Simulation summary

formula & symmetry & case & measured & theory & result \\
\hline
TaKI₆ & F4̄3m, cubic & - & - & HSE06 hybrid DFT & calculated Eg (direct) 1.69 eV \\
VNi₂Se₄ & C2/m, monoclinic & double counting: fixed, kelvin: 600 & - & PBEsol+DMFT at 600 K with a fixed double counting & spectral weight on magnetic ions normalised to the total at the poorer edge of the DMFT energy gap, assigned 0 if there is no gap or a broad band sets it 0.0 % \\
BaCu2O2 & P-3m1 & - & - & r2SCAN meta-GGA & calculated Eg (direct) 1.07 eV \\
Rh₆TaB₃ & P6₃mc, hexagonal & - & - & r2SCAN meta-GGA & magnetization M 0.0 Bohr magnetons per atom \\
CuLuBaSe₃ & Cmcm, orthorhombic & - & - & r2SCAN+rVV10 & magnetization M 0.0 Bohr magnetons per atom \\
Ni9O10 & P-1 & - & - & r2SCAN+U & E_form -1.1 eV/atom \\
Cu₃Ni₂Mg₃Sb₃ & P3m1, trigonal & - & - & r2SCAN meta-GGA & E_form -0.2 eV/atom \\
C₆P₂O₅ & P321, trigonal & - & - & r2SCAN+rVV10 & magnetization M 0.0 Bohr magnetons per atom \\
InTlS₂ & I4̄m2, tetragonal & - & InTlS2 (monoclinic layered, C2/c): band gap = 2.23 eV (300 K, optical measurements) & HSEsol & calculated bandgap 2.0 eV \\
K4RhO4 & I4/m & compare: mixture & - & DFT-LDA & V0 (LDA) 16.70 A^3/atom; E_f (LDA) -1.399 eV/atom; highest LDA on-site magnetic moment 1.19 μB \\
LaBaF₄ & P4/mmm, tetragonal & - & - & r2SCAN meta-GGA & G 30 GPa; E 79 GPa \\
NiRb₂Br₂Cl₂ & Cmmm, orthorhombic & - & - & r2SCAN meta-GGA & V/N 34 A^3/atom \\